Simulation summary

ZrTe₂ (P3̄m1); LDA; density of states within about 0.2 eV of the Fermi energy 0.314 states/eV per atom; average electron speed at the Fermi level 5.272 10⁵ m/s; Voigt–Reuss–Hill shear modulus 24.12 GPa; VRH-averaged elastic modulus E 58.73 GPa; c11 82.31 GPa; c12 18.34 GPa
Y4BiAsO4 (C2/m), -4.5% uniaxial strain along [010], other dimensions held; vdW-DF; density of states within about 0.2 eV of the Fermi energy 0.137 states/eV per atom; strain energy Es 17.98 meV atom⁻¹; uniaxial stress (tension positive) -6.414 GPa
Li3TlTe3 (Pm-3m), -0.5% biaxial strain in the (111) plane; PBEsol; density of states within about 0.2 eV of the Fermi energy 0.440 states/eV per atom
HfTi3N4 (Cmmm), +2.25% shear strain between [100] and [010]; LDA; density of states within about 0.2 eV of the Fermi energy 0.389 states/eV per atom; strain energy Es 2.486 meV atom⁻¹; shearing stress 3.630 GPa
Li₃Hg (Fm3̄m), under biaxial strain of +0.8% in the (110) plane; revPBE+D3(BJ); density of states within about 0.2 eV of the Fermi energy 0.413 states/eV per atom; average electron speed at the Fermi level 7.966 10⁵ m/s
Fe₃Si (Pm3̄m), cell parameters taken from Fe₃Ge; r2SCAN; density of states within about 0.2 eV of the Fermi energy 0.411 states/eV per atom; average electron speed at the Fermi level 5.146 10⁵ m/s; spin polarization near EF 1.00 %; maximum spin magnetic moment on a single atom 2.712 Bohr magnetons [measured: unstrained Fe3Si (Fm-3m): ordered moment 1.2 μB (for Fe)]
NbMo3 (Cmmm), +1% uniaxial strain along [010]; LDA; density of states within about 0.2 eV of the Fermi energy 0.516 states/eV per atom; average electron speed at the Fermi level 7.099 10⁵ m/s
SnMoTe₄ (P2/m); LDA; density of states within about 0.2 eV of the Fermi energy 0.667 states/eV per atom
Ca₂Hg₃Si (R3̄m); PBE; density of states within about 0.2 eV of the Fermi energy 0.509 states/eV per atom
orthorhombic RuB₂, -0.8% [100] uniaxial strain; revPBE; density of states within about 0.2 eV of the Fermi energy 0.202 states/eV per atom
B1 LaS; PBEsol; density of states within about 0.2 eV of the Fermi energy 0.539 states/eV per atom; average electron speed at the Fermi level 7.333 10⁵ m/s; Voigt–Reuss–Hill shear modulus 43.60 GPa; VRH-averaged elastic modulus E 112.7 GPa; c11 223.0 GPa; c12 24.10 GPa
PdAg₂ZnAl₄ (Amm2); WC; density of states within about 0.2 eV of the Fermi energy 0.244 states/eV per atom
YGa₃ (Pm3̄m); SCAN; density of states within about 0.2 eV of the Fermi energy 0.392 states/eV per atom
ScLiC2 (P4/nmm); r2SCAN; density of states within about 0.2 eV of the Fermi energy 0.202 states/eV per atom
CoAgAl (I4mm), -1.6% [001] uniaxial strain; PBE (remark: doubtful); density of states within about 0.2 eV of the Fermi energy 0.488 states/eV per atom
SrHfBr2 (P-3m1); PBE; density of states within about 0.2 eV of the Fermi energy 0.463 states/eV per atom; average electron speed at the Fermi level 3.132 10⁵ m/s
Mn2CoNi (P4/mmm), +3.6% shear strain between [100] and [001]; PBEsol; density of states within about 0.2 eV of the Fermi energy 0.848 states/eV per atom; average electron speed at the Fermi level 2.582 10⁵ m/s; spin polarization near EF 39.17 %; maximum spin magnetic moment on a single atom 3.169 Bohr magnetons; strain energy Es 5.222 meV atom⁻¹; shearing stress 4.140 GPa
TaNbC2 (R-3m), -1% biaxial strain in the (0001) plane; PBE; density of states within about 0.2 eV of the Fermi energy 0.322 states/eV per atom; average electron speed at the Fermi level 7.769 10⁵ m/s
Hf₂ZrCr₂N₅ (R3m), under biaxial strain of +1.5% in the (0001) plane; TPSS; density of states within about 0.2 eV of the Fermi energy 0.256 states/eV per atom; spin polarization near EF -33.26 %; maximum spin magnetic moment on a single atom 2.435 Bohr magnetons
MnFePd₃Ni₃ (P4mm); PBEsol; density of states within about 0.2 eV of the Fermi energy 0.693 states/eV per atom; spin polarization near EF -39.17 %; maximum spin magnetic moment on a single atom 3.636 Bohr magnetons
Ti₂CuAl (Cmmm), at 4 GPa; PBE; density of states within about 0.2 eV of the Fermi energy 1.024 states/eV per atom; average electron speed at the Fermi level 3.028 10⁵ m/s
Nb3Co3SnGeSi2 (Pm), -1% uniaxial strain along [100]; r2SCAN; density of states within about 0.2 eV of the Fermi energy 0.731 states/eV per atom; strain energy Es 0.107 meV atom⁻¹; uniaxial stress (tension positive) -0.828 GPa
TaWSSe₃ (P3m1), -2% [112̄0] uniaxial strain; r2SCAN; density of states within about 0.2 eV of the Fermi energy 0.420 states/eV per atom
SrTi2ZrO6 (P4/mmm), at 8 GPa; PBE; density of states within about 0.2 eV of the Fermi energy 0.458 states/eV per atom